compound; symmetry; system; functional; remark; result; expt.
InSe(001); Pnnm; film thickness 8.3 Å; PBEsol+D3(BJ); -; electron affinity (EA) 4.24 eV; InSe (layered, R3m): electron affinity 4.45 eV (few layers)
Al4AsPS3; P-6m2; -; PBE; -; "stiffness matrix element C33 100.6 GPa; stiffness matrix element C44 1.74 GPa; max. Γ phonon freq. (computed cell) 389.6 cm-1"; -
W2Mo2Se7Te; Pm; neutral Mo vacancy (V(Mo)) (next to 5 Se and 1 Te), supercell of 24 atoms; PBE0; doubtful; calculated maximum gap around the Fermi energy 0.711 eV; -
VS2O8; R3; N replacing O (N(O)) (site 8 of 8), substituted fraction x = 1/24; r2SCAN+D3(BJ); -; "calculated maximum gap around the Fermi energy 0.681 eV; calculated energy of the lowest unoccupied state relative to the highest occupied state 0.681 eV"; -